## ordered Ta0.25Nb0.75N (100) surface (Imm2), 7.4 Å film
PBEsol results
DOS within ~0.2 eV of EF: 0.501 states/eV per atom

## ordered ZnS0.5Se0.5 (R3m), neutral vacancy on the S sublattice (V_{S}), 28-atom cell
PBEsol results
average displacement of first-nearest-neighbor atoms away from the defect site: -0.209 angstrom
maximum displacement of a host atom from its unrelaxed position: 0.695 angstrom

## Bi13O20 (I23), neutral vacancy on the O sublattice (V_{O}) (3-fold site), 33-atom cell, Bi-rich
PBE results
energy of formation: 0.5 eV

## GaAlPN (Pmm2), neutral Ga on the Al site (Ga_{Al}), 32-atom cell
RPBE results
remark: doubtful
DOS within ~0.4 eV of EF: 0.046 states/eV per atom

## Pb3S2Se (100) surface (C2/m), 12.9 Å film
PBE results
electron affinity χ: 3.6 eV

## Fe3NiP2 (100) surface (Pmn21), 7.0 Å film
PBEsol results
workfunction: 4.8 eV

## L10 CoPt (P4/mmm)
PBE results
DOS within ~0.2 eV of EF: 1.063 states/eV per atom
⟨vF⟩: 4.008 10⁵ m/s
spin polarization P close to the Fermi level: -62.20 %
maximum spin magnetic moment on a single atom: 1.879 μ_B
lab value: ordered moment 1.7 μB (for Co, on a powder)

## rock-salt aluminum arsenide (Fm-3m), Si-for-As substitution (Si_{As}), 1 in 27
vdW-DF-cx results
remark: doubtful
DOS within ~0.4 eV of EF: 0.335 states/eV per atom

## Ru2Co3Rh (P3m1)
PBEsol results
formation energy: 0.2 eV atom⁻¹

## ordered FeSn0.5Si0.5 (P-6m2)
LAK results
remark: doubtful: it includes the strain energy of another functional's geometry
formation energy: 0.3 eV atom⁻¹

## ZnSiN2 (R-3m), (11-20) surface, 8.5 Å film
LDA results
computed direct band gap: 1.537 eV

## BiSi3 (Im-3m)
PET-OMat-S (machine-learned potential) results
atomic volume: 21 A^3/atom

## NbPt2 (110) surface (Immm), 9.1 Å film
PBEsol results
computed VBM–CBM gap: 0.0 eV

## scandium tantalate (I41md)
MACE-MPA-0 (machine-learned potential) results
remark: without LO-TO splitting
highest phonon wavenumber at q = 0 (without LO–TO splitting): 801 1/cm

## delafossite copper indium oxide (10-10) surface (R-3m), 3.9 Å film
PBE results
computed VBM–CBM gap: 0.0 eV

## RuFeCl6 (R3), 2D sheet, 1 layer
SevenNet-l3i5 (machine-learned potential) results
remark: doubtful: it includes the strain energy of another functional's geometry
formation energy: -0.7 eV atom⁻¹

## CuPt-ordered Ga2AsSb (R3m), neutral Sb-on-Ga antisite (next to 3 As and 1 Sb), 28-atom cell, from the pure elements
MACE-MPA-0 (machine-learned potential) results
energy of formation: 1.1 eV

## α-ZrSi (Pnma), (010) surface, 3.8 Å film
LDA results
remark: doubtful: it includes the strain energy of another functional's geometry
surface energy: 2.2 J/m2

## PtCu2 (Immm)
MACE-MPA-0 (machine-learned potential) results
formation energy: -0.1 eV atom⁻¹

## YScGaN3 (P3m1), neutral Ga vacancy, under -3% of biaxial strain in the (0001) plane, 24-atom cell, from the pure elements
PBE results
energy of formation: 5.6 eV

## Fe2CoPd (P4/mmm)
PBE results
atomic volume: 13 A^3/atom

## body-centered cubic tantalum
PBEsol results
atomic volume: 18 A^3/atom
lab value: volume 18.06 Å³/atom (diffraction)

## InGaAl2O6 (R3)
PBE+D3(BJ) results
computed VBM–CBM gap: 3.0 eV

## 3R-molybdenum disulfide, 2D sheet, 1 layer
PBE+D3(BJ) results
IP: 5.9 eV
lab value: MoS2 (2H monolayer, P63/mmc): ionisation energy 6.02 eV (monolayer, UPS)